| formula | symmetry | method | result | experiment |
|---|---|---|---|---|
| NaCN2H | Pbcm, #57 | DFT-r2SCAN | calculated smallest direct band-gap energy Eg,dir 4.68 eV | - |
| GaAl(PO4)2 | C2 | DFT-r2SCAN | calculated smallest direct band-gap energy Eg,dir 5.75 eV | - |
| SnCsSe3 | P-1, #2 | r²SCAN+rVV10 | calculated smallest direct band-gap energy Eg,dir 1.58 eV; bandgap calculated with spin–orbit coupling (SOC) 1.33 eV | - |
| Ru2K4OCl10 | I4/mmm, #139 | r²SCAN+rVV10 | calculated smallest direct band-gap energy Eg,dir 0.75 eV | - |
| Ag2CdSiTe2Se2 | Fmm2 | r²SCAN+rVV10 | calculated smallest direct band-gap energy Eg,dir 0.55 eV; bandgap calculated with spin–orbit coupling (SOC) 0.41 eV | - |
| Ta7YO19 | P-6c2, #188 | DFT-r2SCAN | calculated smallest direct band-gap energy Eg,dir 3.80 eV; bandgap calculated with spin–orbit coupling (SOC) 3.62 eV | - |
| La2ZnCoO6 | R-3 | r²SCAN+U | calculated smallest direct band-gap energy Eg,dir 1.60 eV | - |
| Ti2CaO5 | Pmmn, #59 | DFT-r2SCAN | calculated smallest direct band-gap energy Eg,dir 3.53 eV | - |
| TiGaInF6 | C2, #5 | r²SCAN+U+rVV10 | calculated smallest direct band-gap energy Eg,dir 2.12 eV | - |
| LaSeO4F | C2/m, #12 | DFT-r2SCAN | calculated smallest direct band-gap energy Eg,dir 5.03 eV | - |
| Rb2PbSe2O8 | R-3m, #166 | DFT-r2SCAN | calculated smallest direct band-gap energy Eg,dir 4.73 eV; bandgap calculated with spin–orbit coupling (SOC) 3.92 eV | - |
| Sb2TeS2 | R3m, #160 | r²SCAN+rVV10 | calculated smallest direct band-gap energy Eg,dir 0.87 eV; bandgap calculated with spin–orbit coupling (SOC) 0.49 eV | - |
| FeCaO2Cl | C2/m, #12 | r²SCAN+U | calculated smallest direct band-gap energy Eg,dir 2.74 eV | - |
| TeO2 | P-1, #2 | r²SCAN+rVV10 | calculated smallest direct band-gap energy Eg,dir 3.15 eV; bandgap calculated with spin–orbit coupling (SOC) 2.98 eV | TeO2 (alpha-TeO2 (paratellurite), P41212): smallest direct gap 3.79 eV (powder, diffuse reflectance spectroscopy); TeO2 (amorphous): optical gap 3.37 eV |
| CrBaSi4O10 | P4/ncc, #130 | r²SCAN+U | calculated smallest direct band-gap energy Eg,dir 3.17 eV | - |
| BaCl2 | P-62m, #189 | r²SCAN+rVV10 | calculated smallest direct band-gap energy Eg,dir 5.00 eV | - |